{"compound": "YScIn2N4", "space_group": "Cm", "method": "vdW-DF2", "remark": "doubtful: it includes the strain energy of another functional's geometry", "formation energy [eV/atom]": -0.85}
{"compound": "CsNa2RhCl6", "space_group": "R-3", "method": "r²SCAN", "static dielectric constant": 4.8}
{"compound": "ScV3O6", "space_group": "R3", "method": "GGA-PBEsol", "volume [Å³/atom]": 10.2}
{"compound": "iron monoboride (FeB)", "space_group": "Cmcm", "system": "biaxially strained by +2.4% in the (001) plane, cell otherwise fixed", "method": "GGA-PBEsol", "remark": "without LO-TO splitting", "highest zone-center phonon [cm-1]": 731}
{"compound": "ScAl3Ga2N6", "space_group": "P3m1", "method": "GGA-PBEsol", "static dielectric constant": 10.3}
{"compound": "KSi", "space_group": "P3m1", "method": "LDA", "volume [Å³/atom]": 31.8, "expt.": "KSi (P-43n): volume = 31.40 Å³/atom (293 K, diffraction)"}
{"compound": "AgZn2InO4", "space_group": "I-42m", "method": "HSE", "electron effective mass [m_e]": 0.20}
{"compound": "Pb2AlTaO6", "space_group": "Fm-3m", "method": "r²SCAN", "formation energy [eV/atom]": -2.47}
{"compound": "LiHfPtGa", "space_group": "F-43m", "method": "HSE", "lowest optical phonon at the zone centre (negative if imaginary) [cm⁻¹]": 156.3}
{"compound": "BaCa2I6", "space_group": "P-31m", "method": "HSE", "calculated band gap [eV]": 4.93}
{"compound": "MgAl", "space_group": "Pm-3m", "method": "GW (G0W0@PBEsol)", "density of states within about 0.2 eV of the Fermi level [states/eV per atom]": 0.362, "mean Fermi velocity [10⁵ m/s]": 13.02}
{"compound": "TaNbPd10", "space_group": "C2/m", "method": "GGA-PBEsol", "lowest optical phonon at the zone centre (negative if imaginary) [cm⁻¹]": 80.47}